Calculated properties

Calculations on the (11-20) face of titanium niobium carbide (TiNbC2) (R-3m) (d_slab = 9.3 Å) with LDA yield a work function of 4.18 eV.
Calculations on NbVN2 (P3m1) with MACE-MPA-0 (machine-learned potential) (remark: doubtful: it relaxed to a cell whose proportions differ from the given one's by over 8%) yield a lowest optical phonon at the zone centre (negative if imaginary) of 107.6 cm⁻¹.
Calculations on the (010) face of orthorhombic Mo2NiB2 (d_slab = 4.5 Å) with SevenNet-l3i5 (machine-learned potential) yield a surface energy of 2.52 J/m².
With r2SCAN, we obtain for the (110) face of titanium tantalum silicide (TiTaSi4) (C2/m) (d_slab = 10.2 Å) a density of states within about 0.2 eV of the Fermi level of 0.446 states/eV per atom.
Calculations on scandium indium nitride (Sc4InN5) (I4/m) with MACE-MPA-0 (machine-learned potential) yield a volume of 11.7 Å³ per atom.
Calculations on barium zirconium titanium oxide (Ba2ZrTiO6) (Pmm2) with PBE yield a formation energy of -3.19 eV per atom.
Calculations on the (11-20) face of Hg2SSe (P3m1) (d_slab = 8.7 Å) with PBE yield a mean distance to the nearest neighbour of 2.549 Å, a distance between the film's outermost nuclei of 7.147 Å and a shortest distance between two atoms of 2.504 Å.
Calculations on a neutral hydrogen interstitial defect in 2H-TaS2 (periodic cell with 24 atoms) with MS2 yield a density of states within about 0.4 eV of the Fermi level of 0.503 states/eV per atom.
Calculations on nitrogen at the oxygen position (site 1 of 2) in gallium aluminum oxide (Ga3AlO6) (R3) (dopant: N, 8.33%) with PBE yield a computed widest gap near the Fermi level of 1.612 eV and a computed gap between filled and empty levels of 0.625 eV. Experimentally, Al0.5Ga1.5O3 (alloy, monoclinic beta, C2/m) has a band gap of 5.15 eV (film, XPS energy loss onset).
With PBE, we obtain for the neutral tantalum vacancy in lithium tantalum niobium oxide (Li2TaNbO6) (R3) (periodic cell with 40 atoms) a mean outward shift of the defect site's first shell of neighbours of 0.306 Å and a largest shift of a host atom of 0.682 Å.
With PBEsol, we obtain for the (100) face of indium gallium arsenide (In2GaAs3) (I-4m2) (d_slab = 4.2 Å) a mean distance to the nearest neighbour of 2.507 Å, a distance between the film's outermost nuclei of 3.069 Å and a shortest distance between two atoms of 2.402 Å.
Calculations on Ru2AlGe (P4/mmm) with AM05 yield a shear modulus (Hill average) of 116.3 GPa, a Young's modulus (Hill average) of 300.5 GPa, a Poisson's ratio (Hill average) of 0.292, a longitudinal speed of sound in a polycrystal of 6.447 km/s, a transverse speed of sound in a polycrystal of 3.496 km/s and an elastic Debye temperature of 491.9 K.
Calculations on scandium indium carbide (ScIn3C3) (P-6m2) with PET-OMat-S (machine-learned potential) yield an elastic constant C44 of 11.66 GPa, a Poisson's ratio (Hill average) of 0.369, a longitudinal speed of sound in a polycrystal of 4.493 km/s, a transverse speed of sound in a polycrystal of 2.049 km/s and an elastic Debye temperature of 260.9 K.
With PBE, we obtain for skippenite (Bi2Se2Te) a computed band gap of 0.71 eV. In experiments on Bi2Se2Te (alloy, R-3m), the band gap is 0.25 eV (ARPES at 10-80 K).
Calculations on Sr2FeO3Cl (P4/nmm) with r2SCAN (remark: not the ground state) yield a largest spin moment on one atom of 3.613 μB. Experimentally, it has an ordered moment of 3.929 μB (for Fe, 4 K, neutron powder diffraction).
With SCAN, we obtain for the (11-20) surface of Mg2AsCl (R3m) (6.5 Å film) (remark: doubtful: it includes the strain energy of another functional's geometry) a surface energy of 0.30 J/m².